Crystal, Space group, Case, lab value, Theory, Remark, Result
trigonal PtPd2, "P-3m1, No. 164", -, -, PBEsol, -, density of states N(E) averaged over approximately EF ± 0.2 eV 1.944 states/eV per atom; avg. Fermi velocity vF 3.065 10⁵ m/s
cubic Li3Sb (trilithium antimonide), "Fm-3m, No. 225", +3% biaxial strain in the (001) plane, "Li3Sb (Fm-3m): smallest direct gap = 3.1 eV (film, optical)", PBE0, -, computed Eg^dir 3.401 eV
cubic Pb2MnTeO6, "Fm-3m, No. 225", -, -, r²SCAN, not the ground state, average electron effective mass 0.43 m_0
monoclinic RuPSe, "P21/c, No. 14", +0.75% biaxial strain in the (001) plane, -, PBEsol, without LO-TO splitting, top zone-centre optical mode 383 cm^-1